Calculated properties

SnSi7 in Pm, #6, (100) in-plane biaxial strain of -0.75% by PBE → lattice parameter along the a axis 6.547 Å, unit-cell parameter b 3.918 Å, unit-cell parameter c 6.802 Å, volumetric mass density 3.001 g/cm³, average nearest-neighbor distance 2.381 Å, shortest Si–X distance (X in the first shell) 2.315 Å
Sb4SeTe5 in C2/m, -1% uniaxial strain along [100] by LDA → lattice parameter along the a axis 19.52 Å, unit-cell parameter b 4.220 Å, unit-cell parameter c 7.312 Å, volumetric mass density 6.689 g/cm³, average nearest-neighbor distance 2.993 Å, shortest Te–X distance (X in the first shell) 2.977 Å
GaAuTe2 in R-3m, #166 by PBE → lattice parameter along the a axis 4.154 Å, unit-cell parameter c 20.03 Å, volumetric mass density 8.683 g/cm³, average nearest-neighbor distance 2.916 Å, shortest Au–X distance (X in the first shell) 2.910 Å, maximum first-shell bond length around gold 2.910 Å
GeSn3C4 in R3m, #160, P = 15 GPa by PBEsol → lattice parameter along the a axis 3.049 Å, unit-cell parameter c 40.01 Å, volumetric mass density 7.373 g/cm³, average nearest-neighbor distance 1.970 Å, Sn-site bond distance averaged over the first neighbor shell 2.095 Å
cubic ZrBaO3 by LDA → lattice parameter along the a axis 4.161 Å, volumetric mass density 6.375 g/cm³, average nearest-neighbor distance 2.253 Å, shortest Ba–X distance (X in the first shell) 2.942 Å, maximum first-shell bond length around barium 2.942 Å; vs observed: a = 4.192 Å (cubic perovskite, powder, 300 K, X-ray diffraction), density = 6.26 g/cm³ (cubic, theoretical density)
SnMnAg2S4 in I-42m, #121, (001) in-plane biaxial strain of -2% by PBEsol → lattice parameter along the a axis 5.452 Å, unit-cell parameter c 11.98 Å, volumetric mass density 4.827 g/cm³, average nearest-neighbor distance 2.398 Å, shortest Ag–X distance (X in the first shell) 2.491 Å, maximum first-shell bond length around silver 2.491 Å; vs observed: unstrained SnMnAg2S4 (orthorhombic): density = 4.55 g/cm³ (calculated from X-ray cell)
SnGe2SiO8 in C2/m, #12, (001) in-plane biaxial strain of -0.5% by r²SCAN → lattice parameter along the a axis 8.738 Å, unit-cell parameter b 5.823 Å, unit-cell parameter c 4.494 Å, volumetric mass density 6.103 g/cm³, average nearest-neighbor distance 1.838 Å, shortest O–X distance (X in the first shell) 1.767 Å
HfVSSe3 in P3m1, #156, ferromagnetic order by PBE+D3(BJ) → lattice parameter along the a axis 3.524 Å, unit-cell parameter c 11.72 Å, volumetric mass density 6.569 g/cm³, average nearest-neighbor distance 2.536 Å
CrSr2N3 in P-1, #2 by r²SCAN → lattice parameter along the a axis 5.721 Å, unit-cell parameter b 5.968 Å, unit-cell parameter c 6.660 Å, volumetric mass density 4.758 g/cm³, average nearest-neighbor distance 2.049 Å, shortest N–X distance (X in the first shell) 1.713 Å; vs observed: a = 5.718, b = 5.954, c = 6.659 Å (single crystal, 173 K, single-crystal X-ray diffraction, on the paper's own axes)
CuLi2KO2 in I4mm, #107 by PBEsol → lattice parameter along the a axis 3.835 Å, unit-cell parameter c 10.58 Å, volumetric mass density 3.171 g/cm³, average nearest-neighbor distance 1.999 Å
AlInNSb in R3m, #160, -1.5% [1-100] uniaxial strain by PBE → lattice parameter along the a axis 3.903 Å, unit-cell parameter c 19.94 Å, volumetric mass density 5.191 g/cm³, average nearest-neighbor distance 2.168 Å, shortest N–X distance (X in the first shell) 1.866 Å, maximum first-shell bond length around nitrogen 1.866 Å
TiSnO2Se in Pmm2, #25, P = 20 GPa by PBEsol → lattice parameter along the a axis 3.823 Å, unit-cell parameter b 4.696 Å, unit-cell parameter c 3.827 Å, volumetric mass density 6.707 g/cm³, average nearest-neighbor distance 2.130 Å, shortest Se–X distance (X in the first shell) 2.427 Å
VTa2C3 in I4/mmm, #139, (001) in-plane biaxial strain of -0.75% by r²SCAN → lattice parameter along the a axis 3.075 Å, unit-cell parameter c 13.27 Å, volumetric mass density 11.88 g/cm³, average nearest-neighbor distance 2.144 Å, shortest C–X distance (X in the first shell) 2.113 Å, maximum first-shell bond length around carbon 2.328 Å
hexagonal Ge2Sb2Te5 in P-3m1, #164, (0001) in-plane biaxial strain of -0.8% by rVV10 → lattice parameter along the a axis 4.314 Å, unit-cell parameter c 17.52 Å, volumetric mass density 6.039 g/cm³, average nearest-neighbor distance 3.033 Å, shortest Te–X distance (X in the first shell) 3.024 Å, maximum first-shell bond length around tellurium 3.244 Å; vs observed: unstrained Ge2Sb2Te5 (trigonal, P-3m1): a = 4.226, c = 17.281 Å (single crystal), density = 6.441 g/cm³ (X-ray density)
GaAl5N6 in P31m, -2% biaxial strain in the (11-20) plane by PBE → lattice parameter along the a axis 5.378 Å, unit-cell parameter c 4.960 Å, volumetric mass density 3.797 g/cm³, average nearest-neighbor distance 1.889 Å, shortest N–X distance (X in the first shell) 1.876 Å, maximum first-shell bond length around nitrogen 1.960 Å
Cr4ZnCoO8 in F-43m, #216 by r²SCAN → lattice parameter along the a axis 8.352 Å, volumetric mass density 5.247 g/cm³, average nearest-neighbor distance 1.979 Å
ZnHgCd4S6 in Cm, #8, P = 4 GPa by PBE → lattice parameter along the a axis 17.75 Å, unit-cell parameter b 4.043 Å, unit-cell parameter c 8.123 Å, volumetric mass density 5.317 g/cm³, average nearest-neighbor distance 2.449 Å, shortest Hg–X distance (X in the first shell) 2.521 Å
InBAsSb in R3m, #160 by r²SCAN → lattice parameter along the a axis 3.997 Å, unit-cell parameter c 20.16 Å, volumetric mass density 5.754 g/cm³, average nearest-neighbor distance 2.280 Å
NbHfN2 in Imma, #74, P = 2.5 GPa by PBEsol → lattice parameter along the a axis 6.258 Å, unit-cell parameter b 8.844 Å, unit-cell parameter c 6.257 Å, volumetric mass density 11.49 g/cm³, average nearest-neighbor distance 2.203 Å, shortest Nb–X distance (X in the first shell) 2.211 Å
Al2InSc2N5 in R-3m, #166 by PBEsol → lattice parameter along the a axis 3.077 Å, unit-cell parameter c 37.75 Å, volumetric mass density 5.292 g/cm³, average nearest-neighbor distance 2.148 Å
spinel Y2CdSe4 by r²SCAN → lattice parameter along the a axis 11.73 Å, volumetric mass density 4.983 g/cm³, average nearest-neighbor distance 2.726 Å, shortest Se–X distance (X in the first shell) 2.673 Å, maximum first-shell bond length around selenium 2.859 Å; vs observed: a = 11.66 Å (experimental value from ICSD)
cubic PbHfO3 in Pm-3m by LDA → lattice parameter along the a axis 4.064 Å, volumetric mass density 10.73 g/cm³, average nearest-neighbor distance 2.200 Å
VHfO4 in I-4m2, #119, ferromagnetic order by PBEsol → lattice parameter along the a axis 3.843 Å, unit-cell parameter c 9.932 Å, volumetric mass density 6.645 g/cm³, average nearest-neighbor distance 1.946 Å
Sn2CdMgO6 in R3, #146 by PBE → lattice parameter along the a axis 5.455 Å, unit-cell parameter c 14.65 Å, volumetric mass density 6.205 g/cm³, average nearest-neighbor distance 2.094 Å, shortest Sn–X distance (X in the first shell) 2.069 Å, maximum first-shell bond length around tin 2.153 Å
HgPdRbCsI6 in I-4m2, #119 by PBE → lattice parameter along the a axis 8.640 Å, unit-cell parameter c 11.96 Å, volumetric mass density 4.785 g/cm³, average nearest-neighbor distance 2.996 Å
SnSi2 in Cm, +3.6% uniaxial strain along [100] by PBEsol → lattice parameter along the a axis 15.73 Å, unit-cell parameter b 4.062 Å, unit-cell parameter c 9.668 Å, volumetric mass density 3.911 g/cm³, average nearest-neighbor distance 2.449 Å, shortest Si–X distance (X in the first shell) 2.348 Å
GaInPSb in Pmm2, #25, (100) in-plane biaxial strain of +1.2% by PBE → lattice parameter along the a axis 4.225 Å, unit-cell parameter b 4.368 Å, unit-cell parameter c 6.197 Å, volumetric mass density 4.897 g/cm³, average nearest-neighbor distance 2.572 Å, shortest Sb–X distance (X in the first shell) 2.681 Å
Ba4KSb3O in I4/mcm, #140, (010) in-plane biaxial strain of -1.5% by r²SCAN → lattice parameter along the a axis 8.888 Å, unit-cell parameter c 16.43 Å, volumetric mass density 4.964 g/cm³, average nearest-neighbor distance 2.855 Å, shortest K–X distance (X in the first shell) 3.552 Å, maximum first-shell bond length around potassium 3.588 Å; vs observed: unstrained Ba4KSb3O (I4/mcm): a = 8.824, c = 16.594 Å
Ni3Hf2Si4 in Cmce, #64, (001) in-plane biaxial strain of +1% by PBE → lattice parameter along the a axis 5.243 Å, unit-cell parameter b 13.82 Å, unit-cell parameter c 6.831 Å, volumetric mass density 8.662 g/cm³, average nearest-neighbor distance 2.429 Å, shortest Si–X distance (X in the first shell) 2.311 Å
In8P3As2Sb3 in Pm, #6, (100) in-plane biaxial strain of +3% by PBEsol → lattice parameter along the a axis 7.452 Å, unit-cell parameter b 8.980 Å, unit-cell parameter c 7.796 Å, volumetric mass density 5.178 g/cm³, average nearest-neighbor distance 2.642 Å, shortest In–X distance (X in the first shell) 2.566 Å
Pd5La in P6/mmm, #191, (0001) in-plane biaxial strain of +3% by r²SCAN → lattice parameter along the a axis 5.508 Å, unit-cell parameter c 4.350 Å, volumetric mass density 9.747 g/cm³, average nearest-neighbor distance 2.775 Å, shortest Pd–X distance (X in the first shell) 2.694 Å, maximum first-shell bond length around palladium 2.754 Å; vs observed: unstrained Pd5La (P6/mmm): a = 5.3, c = 4.431 Å (diffraction)
Mo3WN4 in Fmm2, #42, +0.8% [010] uniaxial strain by PBEsol → lattice parameter along the a axis 5.666 Å, unit-cell parameter b 5.738 Å, unit-cell parameter c 9.853 Å, volumetric mass density 10.94 g/cm³, average nearest-neighbor distance 2.156 Å, shortest Mo–X distance (X in the first shell) 2.154 Å